Calculated properties

According to PBE, Pt<sub>6</sub>GeSi<sub>2</sub> in P31m (remark: doubtful: it includes the strain energy of another functional's geometry) has an energy of formation of -0.47 eV per atom.
According to GFN1-xTB (tight binding), W<sub>3</sub>NbS<sub>2</sub>Se<sub>6</sub> in Cm (biaxial ε<sub>∥</sub> = +1.6%, (001) plane) has a volume of 18.4 Å³ per atom.
At the PBEsol level, CsGeClI<sub>2</sub> in Pmmm shows a bulk modulus of 22 GPa.
According to r²SCAN, Nb<sub>3</sub>HfO<sub>8</sub> in Cm (remark: doubtful) has a density of states within about 0.4 eV of the Fermi level of 0.371 states/eV per atom.
At the PBEsol level, an isolated sheet of WNbS<sub>4</sub> (biaxial in-plane strain ε = +3%) shows a density of states within about 0.2 eV of the Fermi level of 0.403 states/eV per atom, an energy relative to the unstrained cell of 25.21 meV/atom and a mean in-plane stress, positive in tension of 4.403 N/m.
At the PBE level, copper tungstate in P-1 ((010) in-plane biaxial strain of +3%, no out-of-plane cell relaxation) shows a mean distance to the nearest neighbour of 1.885 Å, a shortest distance from Cu to its first shell of neighbours of 1.959 Å and a longest distance from Cu to its first shell of neighbours of 2.072 Å.
According to LDA, Pb<sub>2</sub>CGe in R3m has a density of states at the Fermi level of 0.238 states/eV per atom and a mean Fermi velocity of 8.297 10⁵ m/s.
According to PET-OMat-S (machine-learned potential), PtCo in R-3m (pressurized to 4 GPa) has a volume of 13.3 Å³ per atom. Measurements on PtCo (P4/mmm) at ambient pressure find a volume of 13.34 Å³/atom (diffraction).